Heusler Cu₂MnIn by SCAN => Mn spin moment 3.99 μ_B
Pb₂MnO₄ (P4̄2₁c) by SCAN => unit-cell parameter a 12.836 Å, unit-cell parameter c 5.123 Å [measured: a = 12.773, c = 5.142 Å (diffraction)]
BaZnOS (Cmcm) by r2SCAN meta-GGA => V/N 19.5 A^3/atom [measured: volume 19.47 Å³/atom (240 K, diffraction)]
C (Fd3̄m) by SCAN => C33 1137 GPa, C44 598 GPa, C66 598 GPa [measured: C44 577.4 GPa (diamond, single crystal, Brillouin scattering)]